Computed values

With HSE06 hybrid DFT, we obtain for hexagonal AuLuSi (space group P-6m2) (ε = +2.25% along [0001], all other strain components zero) a DOS within ~0.2 eV of EF of 0.207 states/eV per atom.

Calculations on orthorhombic InB3N4 (space group Amm2) (+1.5% equibiaxial strain in (010), other strain components zero) with TPSS yield an electron band mass of 0.27 m₀.

Calculations on triclinic In2Nb3Hf (space group P1) with r2SCAN meta-GGA yield a DOS within ~0.4 eV of EF of 0.727 states/eV per atom.

Calculations on orthorhombic Rb6O2ClBr (space group Cmmm) with MACE-MPA-0 (machine-learned potential) (remark: without LO-TO splitting) yield an ω_max(Γ) of 257 cm^-1.

Calculations on rhombohedral W5Al2 (space group R-3m) with r2SCAN+D3(BJ)-ATM+SOC yield a V/N of 15 Å^3/atom.

With r2SCAN meta-GGA, we obtain for ScHfBi (space group P4/nmm) a bulk modulus B of 82 GPa.

With PET-MAD-S 1.6 (machine-learned potential), we obtain for cubic antiperovskite SnBa3O (+3% biaxial strain parallel to (001)) a strain energy per atom of 13.92 meV/atom and a ⟨σ∥⟩ (tension positive) of 2.159 GPa.

With r2SCAN meta-GGA, we obtain for orthorhombic AlBiPAs (space group Pmm2) a ρ of 5.237 g/cc, a mean distance to the closest neighbouring atom of 2.564 Å, an a of 4.041 Å, a lattice parameter b of 4.081 Å, a c-axis lattice parameter of 13.14 Å and a mean distance d_avg of the 4 nearest atoms from the Bi site of 2.800 Å.

Calculations on trigonal Au7PdCu (space group P-31c) with WC yield a theoretical Eg of 0.0 eV.

Calculations on tetragonal MgRb2H4 (space group I4/mmm) with DFT (PBEsol) yield a theoretical Eg of 3.1 eV.

Calculations on tetragonal Ni2UB2C (space group I4/mmm) (ε = +2.25% along [110], all other strain components zero) with DFT (PBEsol) yield a mean distance to the closest neighbouring atom of 1.850 Å, a minimum first-shell distance around Ni of 2.063 Å and a longest Ni bond length in the first coordination shell of 2.063 Å.

Calculations on orthorhombic Cd3Pt3Sc2Zr (space group Amm2) with HSE06 hybrid DFT yield a V/N of 19 Å^3/atom.

Calculations on trigonal CrMnTiO6 (space group P312) (sheared by +3.6% between the [0001] and [1-100] axes) with HSE06 hybrid DFT (remark: not the ground state) yield a max. atomic spin moment ms of 2.910 μB.

Calculations on tetragonal Bi2Cd2RbCs (space group P4mm) (at the lattice parameters of CsRbMg2Bi2) with DFT (PBEsol) yield a DOS within ~0.2 eV of EF of 0.119 states/eV per atom, a G_VRH of 9.44 GPa, a modulus of elasticity (Hill average) of 24.15 GPa, an elastic tensor component C11 of 40.11 GPa, an elastic tensor component C12 of 10.67 GPa and an elastic tensor component C13 of 11.23 GPa.

Calculations on hexagonal Al2PtIrMg4 (space group P-6m2) (+2% equibiaxial strain in (0001), other strain components zero) with r2SCAN meta-GGA (remark: doubtful) yield a strain energy per atom of 12.20 meV/atom.

With GFN1-xTB (tight binding), we obtain for GeSi7C2 (space group Cm) a V/N of 18 Å^3/atom.

With DFT-LDA, we obtain for MoSi2-type CuZr2 (remark: doubtful: it includes the strain energy of another functional's geometry) an enthalpy of formation of -0.1 eV/atom. In the lab, it shows a formation enthalpy of -32.85 kJ/mol, or -0.1135 eV/atom (high-temperature calorimetry).

With MS-PBEl, we obtain for TiSTe (space group P3m1) a DOS within ~0.2 eV of EF of 0.373 states/eV per atom.

With GFN1-xTB (tight binding), we obtain for monoclinic Nb2PtS6 (space group C2/m) a DOS within ~0.2 eV of EF of 0.249 states/eV per atom.

Calculations on rhombohedral NbTi2Hf2N5 (space group R-3m) (+1.2% biaxial strain parallel to (0001)) with r2SCAN meta-GGA yield a V/N of 11 Å^3/atom.

Calculations on NiAg2Mn2O6 (space group R3) (at 6 GPa) with SCAN0 yield a max. atomic spin moment ms of 2.950 μB.

Calculations on rhombohedral Mg2Cd5Te7 (space group R3m) with HSE06 hybrid DFT yield a theoretical Eg of 1.9 eV.

With vdW-DF-cx, we obtain for orthorhombic Zn2Pb2S3Te (space group Amm2) (at a pressure of 2 GPa) a V/N of 26 Å^3/atom.

Calculations on rhombohedral Al3NiHf2 (space group R-3m) with DFT-LDA yield an elastic tensor component C33 of 288.9 GPa, an elastic tensor component C44 of 90.03 GPa, a Poisson's ratio (Voigt–Reuss–Hill average) of 0.240, an isotropic aggregate VP of 5.601 km s⁻¹, a S-wave velocity of the polycrystalline material of 3.277 km s⁻¹ and a Debye temperature from elastic constants of 435.3 K.